Simulation summary

| compound | space group | case | measured | method | average volume per atom [Å3/atom] |
|---|---|---|---|---|---|
| C8H10N2O3 | Cc | at 2 GPa | C8H10N2O3 (Cc) at ambient pressure: volume 10.17 Å³/atom (223 K, diffraction) | r²SCAN+D3(BJ) | 8.2 |
| Sr2ZnPBi | Cmc2_1, orthorhombic | at p = 2 GPa | - | PET-MAD-S 1.6+D3(BJ) (machine-learned potential) | 27.1 |